- In2ZrSe3 (space group P21/m): DFT-r2SCAN net magnetization 0.00 μ_B/atom
- GaGe2Sb (space group I-42d): DFT-r2SCAN bulk modulus B0 58 GPa
- La₂GeCl₂ (space group P3̄m1): DFT-r2SCAN mean atomic volume 30.5 A^3/atom
- LiNb₂Se₄ (space group P3̄m1): r2SCAN+rVV10 mean atomic volume 19.7 A^3/atom
- ordered Ta₀.₅Nb₀.₅O₂ (310) (space group I4₁md): DFT-r2SCAN (remark: may be polar) surface energy σ 1.23 J/m²
- tetragonal copper(II) chromite (space group I4₁/amd): r2SCAN+U (remark: without scattering by spins) lattice thermal conductivity along the a axis at 300 K from the Boltzmann transport equation with r2SCAN+U 7.01 W/mK, lattice thermal conductivity along the b axis at 300 K (BTE, r2SCAN+U) 7.01 W/mK, κL along c at 300 K (r2SCAN+U, phonon BTE) 6.13 W/mK, largest principal value of the r2SCAN+U BTE lattice thermal conductivity tensor at 300 K 7.01 W/mK, average κL at 300 K without isotope scattering (r2SCAN+U, phonon BTE) 6.75 W/mK
- ordered Mg₀.₂₅Cd₀.₅Zn₀.₂₅Se (space group I4̄): Boltzmann equation in the hybrid HSE06 relative weight of the Wigner coherence term in κ_lat at 300 K (BTE with the HSE06 hybrid functional) 1.40 %, max-to-min anisotropy ratio of the phonon thermal conductivity at 300 K from HSE06 BTE calculations 1.11, smallest principal value of the HSE06 BTE lattice thermal conductivity tensor at 300 K 5.65 W/mK, mean frequency-normalised phonon linewidth at 300 K from HSE06 Boltzmann transport 1.20 %, average lattice thermal conductivity at 300 K (HSE06) 6.07 W/mK
- BiMnO(AsO₄) (space group P1̄): r2SCAN+U shear modulus G 31 GPa, Young's modulus 81 GPa
- K2BaCdP2 (space group Pmc21): DFT-r2SCAN ρ 3.74 g cm⁻³, energy above the lowest-energy combination of other phases 16 meV/atom, cohesive energy Ec 2.64 eV per atom
- Cu2GeTe3 (space group Imm2): HSE06, intrinsic part, bands filled at 300 K spin Hall conductivity (HSE06) 78 ħ/e S/cm, collinear spin Hall conductivity from HSE06 with spins parallel to the spin current 112 ħ/e S/cm
- CsTlPb (space group Cm): DFT-PBEsol bulk modulus B0 14 GPa
- lanthanum oxytelluride (space group I4/mmm), temperature: 300: Boltzmann equation in r2SCAN isotropic average of the lattice thermal conductivity at 300 K at the r2SCAN level 7.9 W/mK, smallest principal value of the lattice thermal conductivity tensor at 300 K from the Boltzmann transport equation with r²SCAN 4.24 W/mK, r2SCAN Boltzmann-transport lattice thermal conductivity anisotropy (highest/lowest direction) at 300 K 2.30, mean fractional phonon linewidth at T = 300 K from r²SCAN Boltzmann transport calculations 1.62 %, off-diagonal fraction κOD/κL at 300 K (BTE, r2SCAN) 1.42 %
- CuNbO₃ (111̄) (space group C2/m): r2SCAN+U surface energy σ 0.72 J/m²
- Y₅GeS₄ (space group I4/m): DFT-r2SCAN formation energy -2.08 eV per atom
- Ti3TaN (space group Pm), (11-1) surface: DFT-r2SCAN surface energy σ 2.24 J/m²
- ordered Hf₀.₇₅Zr₀.₂₅O₂ (space group P1): DFT-r2SCAN (remark: without LO-TO splitting) maximum zone-center phonon frequency (no LO-TO splitting) 765 cm^-1
- Na₂N₂F (space group R3̄m): r2SCAN+rVV10 formation energy -1.29 eV per atom
- Tl₂HfTe₃ (space group P2₁/m): r2SCAN+rVV10 ρ 8.15 g cm⁻³, energy above the lowest-energy combination of other phases 1 meV/atom, cohesive energy Ec 3.82 eV per atom
- CuNi2TeO6 (space group P1), temperature: 300, mass of: Cu, mass: 107.9: Boltzmann equation in the hybrid HSE06, with Cu's mass set to 107.9 (remark: without scattering by spins) HSE06 Boltzmann-transport mean phonon thermal conductivity at 300 K with mass substitution on one element 6.59 W/mK, phonon thermal conductivity κph in the best heat-conducting direction at 300 K from HSE06 Boltzmann transport, with the mass of one atomic species altered 7.53 W/mK, smallest principal value of the HSE06 BTE lattice thermal conductivity tensor at 300 K with the mass of one element artificially altered 5.19 W/mK, HSE06 BTE anisotropy factor of κ_lat (max/min over directions) at T = 300 K with the mass of one atomic species changed 1.45, HSE06-BTE mean phonon thermal conductivity κph at 300 K with no isotope disorder and the mass of one element substituted 6.65 W/mK, κ_lat(300 K) along the a axis from the BTE with HSE06 force constants and mass substitution on one element 7.29 W/mK
- TbMoO₄Cl (space group C2/m): DFT-HSE06 (remark: 4f levels left out) computed direct band gap 4.35 eV, bandgap calculated with spin–orbit coupling (SOC) 3.97 eV
- LaCu₂Sb₂ (space group Cmcm): DFT-r2SCAN ρ 7.54 g cm⁻³, energy above the lowest-energy combination of other phases 53 meV/atom, cohesive energy Ec 3.98 eV per atom, DOS at the Fermi level 0.25 per eV per atom
- Hf₃SnO₈ (space group P1), temperature: 300: DFT-r2SCAN r2SCAN BTE lattice thermal conductivity along c at 300 K 5.89 W/mK
- Fe7Ni (space group Im-3m): DFT-r2SCAN bulk modulus B0 192 GPa
- Ba₂Mn₂Sb₂O (space group P6₃/mmc): r2SCAN+rVV10 net magnetization 0.00 μ_B/atom
- K2BeSe2 (space group Ibam): DFT-r2SCAN ρ 3.05 g cm⁻³, energy above the lowest-energy combination of other phases -48 meV/atom, cohesive energy Ec 3.36 eV per atom
- alpha-trizinc divanadate: r2SCAN0 computed energy band gap 5.58 eV [measured: band gap 2.96 eV (powder, UV-vis absorption edge with integrating sphere)]
- Al3BN4 (space group Cm): DFT-HSE06 net magnetization 0.00 μ_B/atom
- BaCuScS₃ (space group Cmcm): Boltzmann equation in the hybrid HSE06 off-diagonal share of the phonon thermal conductivity at 300 K calculated with HSE06 6.09 %, max-to-min anisotropy ratio of the phonon thermal conductivity at 300 K from HSE06 BTE calculations 1.89, smallest principal value of the HSE06 BTE lattice thermal conductivity tensor at 300 K 2.16 W/mK, average frequency-normalised phonon broadening at 300 K at the HSE06 level 2.4 %, direction-averaged lattice thermal conductivity κ_lat at 300 K from the HSE06 phonon BTE 2.90 W/mK
- Hf₂ZrN (space group P6₃/mmc): linear response in PBEsol λep 2.72
- Ho₃GeSe₂ (space group Immm): DFT-r2SCAN formation energy -1.81 eV per atom
- Ba₇TiN₆ (space group Pbcn): DFT-r2SCAN net magnetization 0.00 μ_B/atom
- Sc₅MgAl₄ (space group P4/mmm): G0W0@r2SCAN G0W0 electron lifetime at 2 eV 3.4 fs, G₀W₀ IMFP for 2 eV electrons 0.9 nm, G₀W₀ IMFP for 5 eV electrons 0.3 nm, G0W0 hole lifetime at 2 eV 4.9 fs, hot-hole inelastic mean free path λh at 2 eV from one-shot GW 2.68 nm